Calculated properties

crystal  symmetry  case  experimental value  method  remark  result
lanthanum rhodium aluminum silicide (LaRhAl4Si2)  P4/mmm, no. 123  -  Debye temperature = 414 K (tetragonal, isostructural to EuRhAl4Si2, single crystal, calorimetric, heat capacity)  hybrid DFT (HSE06)  -  elastic stiffness coefficient c33 185.0 GPa; elastic stiffness coefficient c44 69.36 GPa; Hill-averaged Poisson ratio 0.290; v_L (polycrystal) 6.176 km s⁻¹; v_t (polycrystal) 3.359 km s⁻¹; θ_D^el 425.5 K
Ba8Sn3GeP8  P1  -0.8% biaxial strain in the (001) plane  -  DFT-PBEsol  -  electron effective mass 0.46 m0
Mn3Co4Ga  P4/mmm  -  -  DFT (r2SCAN)  -  density 8.456 g/cm3; average nearest-neighbor distance 2.462 angstrom; a-axis lattice constant 5.678 angstrom; c lattice constant 2.864 angstrom; average of the 8 shortest interatomic distances from the Ga site 2.474 angstrom
TiTaPt2AlCu3  Pmm2, no. 25  -1% (001) biaxial strain  -  DFT (r2SCAN)  -  maximum distance from Al to its first-shell neighbors 2.812 angstrom; relative change in the (001) interplanar spacing 1.548 %
platinum selenide (Pt3Se4)  R-3m, no. 166  at 1 gigapascals  -  DFT (r2SCAN)  -  N(E) within ~0.2 eV of E_F 0.312 states/eV per atom
copper zinc scandium selenide (CuZnScSe3)  Cm, no. 8  -  -  DFT (r2SCAN)  -  formation energy -1.0 eV per atom
rhombohedral bismuth  -  +2% (10-10) biaxial strain  -  DFT (r2SCAN)  -  N(E) within ~0.2 eV of E_F 0.087 states/eV per atom; strain energy 3.779 meV atom⁻¹; average in-plane stress (tensile positive) 0.828 GPa
zirconium manganese gallium carbide (ZrMnGaC)  P-6m2, no. 187  in the TiMnGaC lattice  -  DFT (r2SCAN)  -  N(E) within ~0.2 eV of E_F 0.561 states/eV per atom; spin polarization P close to the Fermi level -36.83 %; largest atomic spin magnetic moment 1.792 Bohr magnetons
Nb2MoIr  P4/mmm  -  -  WC  -  N(E) within ~0.2 eV of E_F 0.755 states/eV per atom; mean magnitude of the group velocity on the Fermi surface 4.009 10⁵ m/s
PdHgIn4 intermetallic  P4/mmm, no. 123  -  -  DFT (r2SCAN)  -  average volume per atom 24 Å³/atom
SrCu6F8  R-3  +0.75% biaxial strain in the (0001) plane  -  hybrid DFT (HSE06)  -  calculated direct band gap 1.973 eV
Hf2ZrNi4Si4  Immm  -  -  DFT (r2SCAN)  -  N(E) within ~0.4 eV of E_F 0.343 states/eV per atom
Fe2Ni5Zn  I4/mmm  -  -  MACE-MPA-0 (machine-learned potential)  -  formation energy -0.1 eV per atom
TlGaSeTe  P-6m2, no. 187  -4.5% (0001) biaxial strain, out-of-plane dimension fixed  -  r²SCAN+D3(BJ)  doubtful  strain energy 32.06 meV atom⁻¹
CuGeAsSe  R3m, no. 160  -  -  DFT (r2SCAN)  -  average volume per atom 22 Å³/atom
Hf2TiVO8  Pmm2  +1.6% uniaxial strain along [010], other dimensions held  -  DFT-PBEsol  -  N(E) within ~0.4 eV of E_F 0.254 states/eV per atom; spin polarization P close to the Fermi level 82.94 %; largest atomic spin magnetic moment 0.923 Bohr magnetons; strain energy 2.895 meV atom⁻¹; uniaxial stress (+ tensile, − compressive) 4.861 GPa
scandium indium aluminum nitride (ScInAlN3)  P3m1, no. 156  -  -  DFT (r2SCAN)  -  a-axis lattice constant 3.394 angstrom; c lattice constant 16.20 angstrom; density 4.701 g/cm3; average nearest-neighbor distance 2.012 angstrom; shortest In nearest-neighbour distance 2.110 angstrom; maximum distance from In to its first-shell neighbors 2.215 angstrom
CsYCl2Br2  R3m  -  -  PET-OMat-S (machine-learned potential)  -  lowest zone-centre optic mode frequency (negative when imaginary) 26.50 1/cm
beta-krypton difluoride  P42/mnm, no. 136  -  -  DFT (LDA)  -  calculated electronic band gap 3.1 eV
CN  Pnnm, no. 58  at 16 gigapascals  -  hybrid DFT (HSE06)  doubtful: the k-points may have missed a band edge, or a crossing of bands  calculated electronic band gap 5.6 eV
titanium molybdenum germanide (Ti2MoGe6)  C222, no. 21  in the V2MoGe6 lattice  -  DFT (r2SCAN)  -  average nearest-neighbor distance 2.591 angstrom; average of the 10 shortest interatomic distances from the Ti site 2.705 angstrom
S2As2O9  P21/c, no. 14  at 2 gigapascals  S2As2O9 (P21/c) at ambient pressure: volume = 14.13 Å³/atom (diffraction)  MACE-MPA-0+D3(BJ) (machine-learned potential)  -  average volume per atom 13 Å³/atom
strontium scandium sulfide (SrSc2S4)  I422, no. 97  in the SrAl2S4 lattice  -  PET-MAD-S 1.6 (machine-learned potential)  -  elastic stiffness coefficient c11 73.57 GPa; elastic stiffness coefficient c12 16.63 GPa; elastic stiffness coefficient c13 36.08 GPa; elastic stiffness coefficient c33 177.0 GPa; elastic stiffness coefficient c44 -33.42 GPa
titanite-type CaGe2O5  C2/c, no. 15  +2.4% (100) biaxial strain  -  PET-OMat-S+D3(BJ) (machine-learned potential)  -  strain energy 11.88 meV atom⁻¹; average in-plane stress (tensile positive) 6.607 GPa
Mg5ZrTa3 intermetallic  C2/c, no. 15  -  -  hybrid DFT (HSE06)  doubtful: it includes the strain energy of another functional's geometry  E − E(Imm2 ordering) 0.654 meV atom⁻¹
C6H3Cl2NO2  P21/m  at 2 GPa  C6H3Cl2NO2 (P21/m) at ambient pressure: volume = 13.26 Å³/atom (293 K, diffraction)  r²SCAN+D3(BJ)  -  average volume per atom 11 Å³/atom
AgCu2In4 intermetallic  R-3m, no. 166  -  -  r²SCAN+SOC  -  formation energy 0.0 eV per atom
Hg3TeSe2  Cmc21  -3% uniaxial strain along [001], other dimensions held  -  Stillinger-Weber (force field)  -  strain energy 6.391 meV atom⁻¹; uniaxial stress (+ tensile, − compressive) -2.297 GPa
InAl3Sb3As  P3m1, no. 156  +1% (11-20) biaxial strain  -  PET-MAD-S 1.6 (machine-learned potential)  -  strain energy 1.835 meV atom⁻¹; average in-plane stress (tensile positive) 1.015 GPa
C1b NiMnSb  -  +0.75% (001) biaxial strain  unstrained NiMnSb (F-43m): volume = 17.16 Å³/atom (diffraction)  DFT (LDA)  -  average volume per atom 16 Å³/atom
Cu2InGa4 intermetallic  C2/m, no. 12  +3% (100) biaxial strain  -  vdW-DF-cx  -  N(E) within ~0.2 eV of E_F 0.337 states/eV per atom
tungsten vanadium oxide (W2VO6)  P42/mnm, no. 136  -  -  DFT (r2SCAN)  -  magnetization M 0.3 μ_B/atom